Calculated properties

We ran LAK on AlAs2In3PSb [Cm] and found that its calculated band gap is 0.50 eV.
When Hg5Se2Te3 [R3m] (+1.5% uniaxial strain along [1-100]) is calculated with PBEsol, the energy relative to the unstrained cell is 0.736 meV/atom and the uniaxial stress, positive in tension is 0.544 GPa.
When Cu2NiPt [I4/mmm] is calculated with vdW-DF2, the energy of formation is -0.07 eV/atom.
When LuNi2Sb2Y [P-4m2] is calculated with PBEsol, the volume is 20.1 Å³/atom.
We ran r2SCAN on Al4As7In4N [R3m] (remark: without LO-TO splitting) and found that its top optical phonon is 706 cm-1.
We ran PBEsol on AsCl3Mg3 [Pm-3m] and found that its lowest optical phonon at the zone centre (negative if imaginary) is 75.67 cm⁻¹, its mean electronic relative permittivity is 4.736, its mean lattice thermal conductivity at 300 K is 2.198 W/(m K), its mean lattice thermal conductivity at 300 K with a single isotope of each element is 2.220 W/(m K), its long-wavelength refractive index (mean over directions) is 2.176 and its birefringence (extraordinary less ordinary index) is 0.000.
We ran PBEsol on Zr6CuGa [Pm-3] (remark: without LO-TO splitting) and found that its top optical phonon is 248 cm-1.
We ran r2SCAN on AlGa2PSb2 [P3m1] (uniaxial strain ε = +0.75% along [1-100]) and found that its mean transverse strain is -0.171 %.
We ran PBEsol on H5KRb4 [R-3m] and found that its bulk modulus is 13 GPa.
We ran RPA@r2SCAN on WRu3Ge4 [R3] and found that its energy of formation is -0.15 eV/atom.
We ran RPA@r2SCAN on GaInLi2Mg2O6 [C2] and found that its energy of mixing from LiMgInO3 and LiMgGaO3 in the Imm2 structure is 9.746 meV/atom.
We ran MS-PBEl on rock-salt HfN (biaxial ε∥ = +2%, (111) plane) and found that its calculated band gap is 0.00 eV. In experiments on unstrained HfN (Fm-3m), the band gap is 0 eV (a metal, no gap).
We ran r2SCAN on Lu2SbTe [R3m] and found that its phonon-limited resistivity at 300 K is 78.0 μΩ cm.
We ran r2SCAN on GeO4Ti [I-4m2] (biaxial ε∥ = -3.6%, (110) plane) and found that its energy relative to the unstrained cell is 25.52 meV/atom and its mean in-plane stress, positive in tension is -10.57 GPa.
We ran r2SCAN on Cd2Cs [Imma] and found that its calculated band gap is 0.00 eV.
When BeMg3S3Se [R3m] is calculated with r2SCAN+D3(BJ)-ATM (remark: doubtful: it includes the strain energy of another functional's geometry), the energy of formation is -1.43 eV/atom.
We ran r2SCAN+D3(BJ)-ATM on CsLuO8S2 [P-3m1] and found that its static permittivity is 5.9.
When CGe2Si4Sn [Cm] (biaxial ε∥ = -4.5%, (001) plane) is calculated with mBJ, the calculated band gap is 0.00 eV.
When B2NP [Pmn21] (-1.5% uniaxial strain along [010]) is calculated with PET-OMat-S (machine-learned potential), the volume is 8.6 Å³/atom.
We ran revTPSS on MgLa [P4/nmm] and found that its volume is 29.6 Å³/atom. Measurements on MgLa (Pm-3m) find a volume of 31.05 Å³/atom (diffraction).
When AgPd2V [P4/mmm] is calculated with MS1, the calculated band gap is 0.00 eV.
When Bi2Sb2S3Te3 [R-3m] is calculated with r2SCAN+D3(BJ), the lowest optical phonon at the zone centre (negative if imaginary) is 16.12 cm⁻¹.
We ran r2SCAN+D4 on Mg2SSe [P4/mmm] ((1,1) superlattice) and found that its volume is 18.8 Å³/atom.
When InAl3Sb4 [P3m1] (+3% biaxial strain in the (11-20) plane) is calculated with PBE0 (remark: without LO-TO splitting), the top optical phonon is 312 cm-1.